Crystal; Symmetry; System; Theory; Longitudinal acoustic velocity (polycrystalline average) [km s⁻¹]; Isotropic aggregate VS [km s⁻¹]; Debye temperature derived from elastic moduli [K]; observed
HfOs; Pm-3m; -; PET-MAD-S 1.6 (machine-learned potential); 4.405; 2.476; 318.5; -
Ca2Si; Fm-3m; -; PET-OMAD-S (machine-learned potential); 5.993; 3.377; 361.4; -
rock-salt LaS; Fm-3m; -; PET-OMAD-S (machine-learned potential); 4.953; 2.262; 260.6; Debye temperature 276 K (calorimetric, low-temperature specific heat)
fcc La; Fm-3m; -; PET-OMAD-S (machine-learned potential); 2.094; 0.486; 51.11; "Debye temperature 132 K (fcc); La (P63/mmc): transverse speed of sound 1.51 km/s; La (hexagonal, P63/mmc): longitudinal speed of sound 2770 m/s (293 K)"
V3W; No. 225; -; DFT-PBEsol; 5.457; 2.366; 333.2; -
ordered Hf0.5Ti0.5C; No. 123; -; DFT-PBEsol; 7.368; 4.493; 661.2; -
IrPd; No. 123; -; DFT-PBEsol; 5.206; 2.767; 379.8; -
KI; Fm-3m; -; DFT-PBE; 2.475; 1.381; 127.5; longitudinal speed of sound 2.623 km/s, transverse speed of sound 1.375 km/s (rock salt, single crystal, 300 K, Hill average of single-crystal constants, ultrasonic pulse), Debye temperature 132 K (limit as T approaches 0 K)
zinc-blende boron phosphide; No. 216; -3% uniaxial strain along [111]; DFT-PBEsol; 11.54; 7.406; 1081; unstrained BP (F-43m): Debye temperature 985 K
B20 cobalt monosilicide; No. 198; at 3 GPa; PET-OMAD-S (machine-learned potential); 7.649; 4.244; 644.7; CoSi (P213) at ambient pressure: Debye temperature 625 K (single crystal, from elastic constants, from measured low-temperature elastic constants)
ordered Mg0.5Zn0.5O; No. 123; +3% shear strain between [001] and [100]; DFT-PBEsol; 7.546; 4.256; 664.5; -
3C-silicon carbide; No. 216; -2.4% biaxial strain in the (001) plane; DFT-PBEsol; 12.33; 7.582; 1156; "unstrained SiC (3C, F-43m): Debye temperature 1200 K (300 K); unstrained SiC (cubic, F-43m): longitudinal speed of sound 11.2 km/s; unstrained SiC (phase not stated): transverse speed of sound 7485 m/s (ceramic)"
AlBN2; No. 115; +1.5% shear strain between [001] and [100]; DFT-PBEsol; 12.27; 7.319; 1205; -
rock-salt SrSe; Fm-3m; -; PET-OMAD-S (machine-learned potential); 4.046; 2.398; 255.2; -
silicon (Si); -; at 8 GPa; PET-OMAD-S (machine-learned potential); 8.653; 4.485; 564.5; "Si (Fd-3m) at ambient pressure: longitudinal speed of sound 8.43 km/s (approximate), transverse speed of sound 5.34 km/s; Si (diamond, Fd-3m) at ambient pressure: Debye temperature 658 K (below 4 K)"
Ti2MoB6; No. 166; -; DFT-PBE; 10.32; 6.523; 1043; -
indium(III) phosphide (InP); -; +1.5% biaxial strain in the (111) plane; DFT-PBEsol; 4.691; 2.614; 292.6; "unstrained InP (F-43m): Debye temperature 420 K; unstrained InP (zincblende, F-43m): longitudinal speed of sound 5.13 km/s (300 K), transverse speed of sound 3.1 km/s (300 K)"
Sn2SiO4; Fd-3m; -; PET-OMat-S (machine-learned potential); 5.298; 2.126; 295.6; -
TiWMoNi; No. 216; -; PET-OMat-S (machine-learned potential); 5.056; 2.373; 324.5; -
ZrPtGe; No. 216; -2% uniaxial strain along [110]; DFT-PBEsol; 4.910; 2.505; 312.6; -
lead sulphide (PbS); No. 225; on the lattice of PbSe; PET-OMAD-S (machine-learned potential); 3.075; 1.759; 190.7; "unstrained PbS (Fm-3m): longitudinal speed of sound 3.649 km/s (295 K, Voigt-Reuss-Hill average of measured elastic constants), Debye temperature 227 K (200 K, calorimetric); unstrained PbS (cubic, Fm-3m): transverse speed of sound 1840 m/s (298 K)"
wurtzite boron nitride; -; -; DFT-PBEsol; 16.09; 10.55; 1906; longitudinal speed of sound 16000 m/s (wurtzite, orientational average, inelastic X-ray scattering), transverse speed of sound 11450 m/s, or 11.45 km/s (wurtzite, orientational average, inelastic X-ray scattering), Debye temperature 1460 K (w-BN (wurtzite))
GaB2N2P; No. 119; +3.6% biaxial strain in the (001) plane; DFT-PBEsol; 9.297; 5.731; 873.7; -
fluorite-type copper dialuminide; -; -; PET-OMAD-S (machine-learned potential); 6.406; 3.592; 475.6; CuAl2 (I4/mcm): Debye temperature 402 K (single crystal, from elastic constants, pulse-echo-overlap elastic constants at 4.2 K)